We ran DFT-LDA on rhombohedral Li₂TaNbO₆ [R3̄, #148] (-3.6% axial strain in the [0001] direction) (remark: doubtful) and found that its hole mass (harmonic mean over directions) is 0.808 m_e.
When tetragonal SrPbTi₂O₆ [P4/mmm, #123] is calculated with r2SCAN+rVV10 (remark: doubtful), the hole mass (harmonic mean over directions) is 1.398 m_e.
When rhombohedral ScBiO₃ [R3c, #161] is calculated with DFT (PBE) (remark: doubtful), the hole mass (harmonic mean over directions) is 2.529 m_e.
When monoclinic GaAlO₃ [Cm, #8] (+1.5% axial strain in the [100] direction) is calculated with GLLB-SC (remark: doubtful), the hole mass (harmonic mean over directions) is 4.886 m_e.
When trigonal SnSi₄C₅ [P3m1, #156] is calculated with optB88-vdW, the hole mass (harmonic mean over directions) is 0.604 m_e.
We ran DFT-LDA on calcite-type GaBO3 [R-3c] (-1.5% uniaxial strain along [1-100], other dimensions held) and found that its hole mass (harmonic mean over directions) is 1.361 m_e.
We ran r2SCAN meta-GGA on monoclinic Li₂N₂S₃O₃ [C2, #5] (+2% axial strain in the [100] direction) (remark: doubtful) and found that its hole mass (harmonic mean over directions) is 2.137 m_e.
We ran r2SCAN meta-GGA on ZnSe [R3m] (+1.5% biaxial strain in the (0001) plane) and found that its hole mass (harmonic mean over directions) is 0.302 m_e. When unstrained ZnSe (zincblende, F-43m) is measured, the hole mass is 0.6 m_e (300 K).
We ran PBE+D3(BJ) on hexagonal MoSeTe [P6̄m2, #187] and found that its hole mass (harmonic mean over directions) is 0.786 m_e, its shear modulus (Hill average) is 41.42 GPa, its Young's modulus (Hill average) is 98.50 GPa, its elastic constant C11 is 161.0 GPa and its elastic constant C12 is 35.01 GPa.
We ran r2SCAN+D4 on tetragonal MgGaAlSe₄ [I4̄, #82] (under 4 GPa pressure) and found that its hole mass (harmonic mean over directions) is 1.392 m_e.
When a sheet of MoS2 (-0.5% uniaxial strain along a shortest lattice vector) is calculated with DFT (PBEsol) (remark: doubtful), the hole mass (harmonic mean over directions) is 0.560 m_e.
When monoclinic NiWO₄ (ε_biax = +0.75% in the (001) plane) is calculated with PW91, the hole mass (harmonic mean over directions) is 2.378 m_e and the largest spin moment on one atom is 1.558 μB. In the lab, unstrained NiWO4 (P2/c) shows an ordered moment of 2.25 μB (single crystal, for Ni, single-crystal neutron diffraction).
We ran DFT (PBE) on orthorhombic W₃SeO₁₂ [Pmm2, #25] (remark: doubtful) and found that its hole mass (harmonic mean over directions) is 1.682 m_e.
We ran PBE+D3 on tetragonal KLaSn₂O₆ [P4/mmm, #123] (-1% axial strain in the [001] direction) (remark: doubtful) and found that its hole mass (harmonic mean over directions) is 2.250 m_e.
We ran DFT (PBE) on orthorhombic NaLaZr₂O₆ [Pmma, #51] (ε_biax = +3.6% in the (010) plane) (remark: doubtful) and found that its hole mass (harmonic mean over directions) is 4.779 m_e.
We ran r2SCAN meta-GGA on tetragonal BaAl₂HfO₆ [P4/mmm, #123] (under 2.5 GPa pressure) (remark: doubtful) and found that its hole mass (harmonic mean over directions) is 2.158 m_e.